LiBrF4 (I-4, tetragonal) was studied in GGA-PBEsol, where its lattice parameter a equals 6.492 Å, its ρ_calc equals 2.782 g/cm^3 and its average distance from each atom to its closest neighbor equals 1.893 Å.

InGa3N4 (P-43m, cubic) (uniaxial strain ε = +1% along [110]) was studied in GGA-PBEsol, where its calculated bandgap energy equals 0.93 eV. When In0.25Ga0.75N (alloy, wurtzite, P63mc) is measured, the band gap is 2.71 eV (film, spectroscopic ellipsometry).

Within MN12-SX, Al3PAs2 (Imm2, orthorhombic) (P = 8 GPa) is found to have a calculated minimum direct band gap of 2.250 eV.

VAu (P4/mmm) was studied in r2SCAN+SOC, where its DOS within ~0.2 eV of EF equals 1.146 states/eV per atom, its average Fermi velocity equals 3.591 10⁵ m/s, its unscreened plasma energy averaged over polarisation directions equals 5.622 eV, its basal-plane Drude plasma energy ħω_p equals 5.920 eV, its Drude ħω_p (c-axis component) equals 4.974 eV and its (ρλ)_avg over directions equals 6.692 10⁻¹⁶ Ω m².

InBiTa2O8 (P-1, triclinic) was studied in GGA-PBEsol, where its static εr equals 38.5.

CdZn3Se3Te (Cm, monoclinic) (uniaxial strain ε = +3% along [001]) was studied in HSE06 (remark: without LO-TO splitting), where its highest optical phonon frequency at Γ equals 197 1/cm.

Within optPBE-vdW, L12 TiPd3 is found to have an atomic volume of 15.2 Å³ per atom. As measured, it has a volume of 13.94 Å³/atom (diffraction).

MgScTi (P4/nmm, tetragonal) was studied in r²SCAN, where its ρ_calc equals 3.068 g/cm^3, its average distance from each atom to its closest neighbor equals 3.010 Å, its lattice parameter a equals 3.138 Å, its lattice constant c equals 12.88 Å and its average distance from the Ti site to its 12 nearest neighbors equals 3.017 Å.

Within GGA-PBEsol, Mn3Pb (Cmcm) is found to have an atomic volume of 14.0 Å³ per atom.

Mg3Pt4Zn (I4/mmm) was studied in GGA-PBEsol, where its lowest optical-branch frequency at the BZ center (negative for an imaginary mode) equals 79.13 1/cm.

Within r2SCAN+D3(BJ)-ATM, C2INO (P-1) (remark: doubtful) is found to have a harmonic mean of the directional hole effective masses of 2.320 m_0.

Within SCAN, In4NPAs2 (P-4m2, tetragonal) is found to have an atomic volume of 23.9 Å³ per atom.

ScPtPd2 (P4/mmm, tetragonal) (P = 10 GPa) was studied in r²SCAN, where its lowest optical-branch frequency at the BZ center (negative for an imaginary mode) equals 138.7 1/cm.

Within GGA-PBEsol, Ni3In2Au (P6/mmm, hexagonal) is found to have a formation enthalpy of -0.04 eV/atom.

In3Al2P2Bi3 (R3m, rhombohedral) was studied in HISS, where its calculated bandgap energy equals 0.00 eV.

Within PET-OMat-S (machine-learned potential), MgTe (Fm-3m, cubic) ((001) biaxial strain, ε = +0.5%) is found to have an atomic volume of 26.8 Å³ per atom. As measured, unstrained MgTe (P63mc) has a volume of 33.00 Å³/atom (diffraction).

Within r2SCAN+rVV10, Sr3Ca3GeS8 (R-3m, rhombohedral) is found to have a calculated bandgap energy of 0.85 eV.

TiZn2Si (P4/mmm, tetragonal) was studied in GGA-PBEsol, where its bulk elastic modulus equals 130 GPa.

Within GGA-PBEsol, Cs2NiPdCoS4 (C2/m, monoclinic) is found to have a Hill-averaged shear modulus GH of 8.57 GPa, a polycrystalline Young's modulus (Hill) of 22.99 GPa, a maximum phonon frequency at Γ (simulation cell) of 375.6 1/cm, a largest local spin magnetic moment μ_spin of 0.901 μB, an energy of mixing ΔE_mix (reference states: Cs2Pd2CoS4 and Cs2Ni2CoS4, both in space group Fmmm) of 0.174 meV per atom and a VRH Poisson's ratio of 0.342.

NbPd2Al (P4/mmm, tetragonal) was studied in r²SCAN, where its formation enthalpy equals -0.63 eV/atom.

Within HSE06, AuSnSb (Pmn21, orthorhombic) is found to have a DOS within ~0.2 eV of EF of 0.343 states/eV per atom.

Within PET-OMAD-S (machine-learned potential), rhombohedral BaTiO3 (R3m) (at 4 GPa) is found to have an atomic volume of 12.4 Å³ per atom. Experimentally, BaTiO3 (R3m) at ambient pressure has a volume of 12.84 Å³/atom (diffraction).

Ca2TlIO6 (R3, rhombohedral) was studied in HSE06 (remark: doubtful: it includes the strain energy of another functional's geometry), where its formation enthalpy equals -1.61 eV/atom.

BaIr2As2 (I4/mmm) was studied in PET-OMat-S (machine-learned potential), where its Hill-averaged shear modulus GH equals 38.31 GPa, its polycrystalline Young's modulus (Hill) equals 99.43 GPa, its C11 equals 166.9 GPa, its C12 equals 59.08 GPa, its C13 equals 54.60 GPa and its C33 equals 95.60 GPa.